Computed values

[DFT-LDA] CaZnPH (R-3m, No. 166): direction-averaged hole mass mh (harmonic mean) = 0.249 m_e
[r2SCAN meta-GGA] scandium silver selenide (ScAgSe2) (R3m, No. 160): theoretical lowest direct bandgap = 1.838 eV
[HSE06 hybrid DFT] Li2MgGeTe4 (I-4, No. 82): theoretical lowest direct bandgap = 2.144 eV
[r2SCAN meta-GGA] calcium oxide (CaO2) (Immm, No. 71), at 10 GPa: lattice parameter a = 3.930 Å, lattice constant b = 4.030 Å, c-axis length = 4.469 Å, density = 3.381 g/cm³, average distance from each atom to its closest neighbor = 1.772 Å, minimum first-shell coordination distance d_min of Ca = 2.341 Å [expt.: CaO2 (I4/mmm) at ambient pressure: density = 3.23 g/cm³]
[HSE06 hybrid DFT] Ti2Si2TeSe (P4mm) (remark: doubtful: it includes the strain energy of another functional's geometry): ΔHf = -0.80 eV/atom
[PET-OMat-S (machine-learned potential)] ZrRuRhGa (F-43m) (remark: without LO-TO splitting): highest Γ-point phonon frequency = 207 cm⁻¹
[GGA-PBEsol] lead cadmium tin selenide (Pb2CdSn3Se6) (C2/m, No. 12): ⟨d⟩ from the Se site to its 6 NNs = 2.982 Å
[HSEsol] SnBi3 intermetallic (Pmm2, No. 25): theoretical energy gap = 0.00 eV
[r2SCAN+D3(BJ)-ATM] Ca4Cd4SiGe3 (I4mm): volume per atom = 23.2 A^3/atom
[r2SCAN meta-GGA] HgSc2Se2Te2 (C2, No. 5), lattice fixed to that of HgGa2Se2Te2: lowest optical-branch frequency at the BZ center (negative for an imaginary mode) = 22.64 cm⁻¹
[PET-MAD-S 1.6 (machine-learned potential)] Cu2GeO2 (C2/c, No. 15): bulk modulus = 75 GPa
[MACE-MPA-0 (machine-learned potential)] cobalt zinc germanide (Co2Zn2Ge) (P-3m1, No. 164), uniaxial strain ∥ [11-20]: -2.4% (remark: without LO-TO splitting): highest Γ-point phonon frequency = 276 cm⁻¹
[GLLB-SC] BeZnSTe (R3m, No. 160), uniaxial [0001] strain of +1.6%, laterally clamped: theoretical lowest direct bandgap = 1.888 eV
[PBEsol+SOC] vanadium selenide (VSe2) (R3m, No. 160), at 1 GPa: net spin moment = 0.27 μ_B/atom
[DFT-LDA] ordered CsSnP0.5Sb0.5 (P3m1, No. 156) (remark: without LO-TO splitting): highest Γ-point phonon frequency = 264 cm⁻¹
[HSE06 hybrid DFT] InGaBP3 (P3m1), -1% uniaxial strain along [0001]: theoretical lowest direct bandgap = 0.890 eV
[PET-OMat-S (machine-learned potential)] CaMg2Au3 (P4/mmm): volume per atom = 20.0 A^3/atom
[SCAN] Ru3CuSi2 (P4/mmm): theoretical energy gap = 0.00 eV
[HSE06 hybrid DFT] ordered Zn0.5Cd0.5SnP1.5As0.5 (P1, No. 1), +2% biaxial strain parallel to (001): lowest optical-branch frequency at the BZ center (negative for an imaginary mode) = 68.75 cm⁻¹
[PET-MAD-S 1.6 (machine-learned potential)] WCu2Ag intermetallic (P4/mmm, No. 123): volume per atom = 13.9 A^3/atom
[r2SCAN+D3(BJ)] Cd5S2Se2Te (R3m): electron effective mass = 0.11 m_e
[SOGGA11] ordered Cd0.2Hg0.8Se0.2Te0.8 (R3m, No. 160), +1.5% biaxial strain parallel to (11-20): theoretical energy gap = 0.00 eV
[DFT-LDA] ordered In0.25Al0.75P0.75As0.25 (Pm, No. 6): ΔHf = -0.49 eV/atom
[r2SCAN meta-GGA] ordered CuIn0.5Al0.5Se1.5S0.5 (P1, No. 1): ΔHf = -0.69 eV/atom
[GGA-PBEsol] lithium zinc scandium selenide (LiZn2ScSe4) (I-42m, No. 121) (remark: doubtful): electron effective mass = 0.30 m_e
[GGA-PBEsol] LiZrNO (Pmmn, No. 59): ΔHf = -2.20 eV/atom
[HSEsol+SOC] Nb3In intermetallic (Cmmm, No. 65): theoretical energy gap = 0.00 eV [expt.: Nb3In (Pm-3n): band gap = 0 eV (a metal, no gap)]
[r2SCAN meta-GGA] Ag4In intermetallic (C2/m, No. 12): intrinsic resistivity at 300 K = 4.9 μΩ-cm
[r2SCAN meta-GGA] cesium barium arsenide (CsBaAs) (P4/nmm, No. 129), lattice fixed to that of CsBaP: average distance from each atom to its closest neighbor = 3.432 Å, ⟨d⟩ from the As site to its 4 NNs = 3.286 Å
[HISS] HgBe3S2Se2 (Pmm2), +1.6% biaxial strain in the (001) plane: theoretical lowest direct bandgap = 2.866 eV
[MACE-MPA-0 (machine-learned potential)] InAl2As2Sb (Cm, No. 8): bulk modulus = 56 GPa
[GGA-PBEsol] ordered AlAs0.8Sb0.2 (I-4, No. 82), uniaxial strain ∥ [001]: +0.8%: E_strain = 0.312 meV per atom, σ (uniaxial, tension positive) = 0.546 GPa